DFT results

We ran r2SCAN+U on manganese(IV) oxide [Pbcn] and found that its volume is 9.1 Å³ per atom. Experimentally, MnO2 (P42/mnm) has a volume of 9.24 Å³/atom (diffraction). When HfMo7 [Im-3m] is calculated with r²SCAN, the density ρ is 10.95 g/cm^3, the E_hull (compound itself excluded from the hull) is 37 meV per atom, the cohesive energy (E_coh) is 5.75 eV/atom and the DOS(EF) is 0.47 per eV per atom. When the (01-13) surface plane of La4Ir9B2 [P-3m1] is calculated with r2SCAN+rVV10, the surface formation energy is 2.15 J/m2. When Y2ReIr3 [R-3m] is calculated with r²SCAN, the bulk modulus K is 212 GPa.